Simulation summary

Formula  Space group  Case  Theory  Remark  ω_max(Γ) [cm^-1]  lab value
LuRh₃B₂  P6/mmm  -  PBEsol  without LO-TO splitting  626  -
ZrO2  P42/nmc  +2.4% biaxial strain in the (001) plane, other dimensions held  CHGNet 0.3.0 (machine-learned potential)  without LO-TO splitting  595  unstrained ZrO2 (tetragonal, P42/nmc): highest zone-centre phonon = 648 cm⁻¹ (powder, Raman spectroscopy)
LiBiO2  P4mm  +4.5% biaxial strain in the (100) plane  PBE+D3(BJ)  without LO-TO splitting  543  -
L12 TiCo₃  -  -  PBEsol  without LO-TO splitting  297  -
ferroelectric NaNO₂  -  -1.6% axial strain in the [001] direction  BLYP+D3(BJ)  without LO-TO splitting  1268  unstrained NaNO2 (Imm2): highest zone-centre phonon = 1327 cm⁻¹ (powder, Raman)
WPt  P4/mmm  -1.5% uniaxial strain along [110]  PBE  without LO-TO splitting  160  -
CoSO4  Cmcm  at 3 GPa  r²SCAN  without LO-TO splitting  1230  -
NiCu₂Al  F4̄3m  -  PET-MAD-S 1.6 (machine-learned potential)  without LO-TO splitting  317  -